Within PBE+U, 4H-BaSrMn2O6 is found to have a volume of 12.7 Å³ per atom. Nb3ReS4Se4 (P3m1, #156) (at 4 GPa) was studied in PBEsol, where its calculated band gap equals 0.00 eV. Within HSE06, Sc3GaAs4 (P3m1) (on the lattice of In3GaAs4) is found to have a calculated band gap of 1.59 eV. Mo3C (Pnma, #62) was studied in r2SCAN, where its formation energy equals 0.02 eV per atom. Within GW (G0W0@PBE), ZnTiO2Cl2 (Pmm2, #25) is found to have a calculated smallest direct gap of 4.475 eV. Within PBE, Pb2ZrTiO6 (P4mm) is found to have a calculated smallest direct gap of 2.904 eV. IrRu2Co (P-6m2, #187) was studied in MACE-MPA-0 (machine-learned potential), where its lowest optical phonon at the zone centre (negative if imaginary) equals 112.7 cm⁻¹. 3C-aluminum nitride (-1% uniaxial strain along [001]) was studied in PBE0+D4, where its calculated smallest direct gap equals 6.058 eV. Measurements on AlN (F-43m) find a smallest direct gap of 5.93 eV (film, spectroscopic ellipsometry). LiAg3Cl4 (C2/m, #12) was studied in GFN1-xTB (tight binding) (remark: doubtful: it relaxed to a cell whose proportions differ from the given one's by over 8%), where its hole mass (harmonic mean over directions) equals 1.180 m_e, its shear modulus (Hill average) equals 13.37 GPa and its Young's modulus (Hill average) equals 36.82 GPa. Within PBEsol, GaAlSb2 (P3m1, #156) is found to have a volume of 28.9 Å³ per atom. Within PBEsol, TaCd3 (Pm-3m, #221) (+1% biaxial strain in the (001) plane) is found to have a volume of 18.9 Å³ per atom. Within PBE, a sheet of Ta4WS10 is found to have a mean distance to the nearest neighbour of 2.462 Å, a height between the outermost atoms of 3.162 Å, a lattice constant a of 3.309 Å, a lattice constant b of 28.74 Å and a mean distance from the W site to its 6 nearest neighbours of 2.442 Å. Within PET-OMat-S+D3(BJ) (machine-learned potential), Al3BN4 (Pm) (at 6 GPa) is found to have a volume of 9.0 Å³ per atom. Within PBE, NaCuH2O2 (C2, #5) is found to have a volume of 12.0 Å³ per atom. barium cuprate (BaCuO2) (Cmcm, #63) was studied in r2SCAN, where its density of states within about 0.2 eV of the Fermi level equals 0.169 states/eV per atom. Sc3GaO6 (R3, #146) (+3.6% uniaxial strain along [1-100]) was studied in LDA (remark: doubtful), where its hole mass (harmonic mean over directions) equals 1.259 m_e.